Computed values

ordered Hf$_{0.75}$Zr$_{0.25}$Se$_{2}$ in No. 121 was studied in SevenNet-l3i5 (machine-learned potential), where its volume equals 24.0 A^3/atom. GaBAsSb in No. 160 was studied in PBE, where its volume equals 21.1 A^3/atom. Within rev-vdW-DF2, Zr$_{4}$NbN$_{5}$ in No. 166 is found to have a volume of 11.9 A^3/atom. Within PET-OMAD-S (machine-learned potential), ZnSnN2 in P-6m2 is found to have a volume of 12.8 A^3/atom. Hf$_{4}$SO$_{7}$ in No. 1 (uniaxial [010] strain of +1%) was studied in LDA, where its volume equals 11.5 A^3/atom. Within PET-OMat-S (machine-learned potential), α-GeTe (under biaxial strain of -2% in the (0001) plane) is found to have a volume of 28.0 A^3/atom. Measurements on unstrained GeTe (Fm-3m) find a volume of 27.16 Å³/atom (diffraction). YNbCS in No. 160 (pressure: 3 GPa) was studied in r²SCAN, where its volume equals 15.6 A^3/atom. Within PBE+U, CdMnTe$_{2}$ in No. 6 is found to have a volume of 35.0 A^3/atom. V3Hf2Ta3C8 in Pm (+3% biaxial strain in the (100) plane) was studied in PBE, where its volume equals 11.3 A^3/atom. Mg$_{3}$S$_{2}$Se in No. 156 was studied in PET-MAD-S 1.6+D3(BJ) (machine-learned potential), where its volume equals 23.5 A^3/atom. Within PET-OMAD-S (machine-learned potential), Sn$_{4}$GeC$_{3}$ in No. 215 is found to have a volume of 18.7 A^3/atom. CoPtNi$_{2}$Si$_{4}$ in No. 6 (uniaxial [100] strain of -0.8%) was studied in GFN1-xTB (tight binding) (remark: doubtful: it relaxed to a cell whose proportions differ from the given one's by over 8%), where its volume equals 14.0 A^3/atom.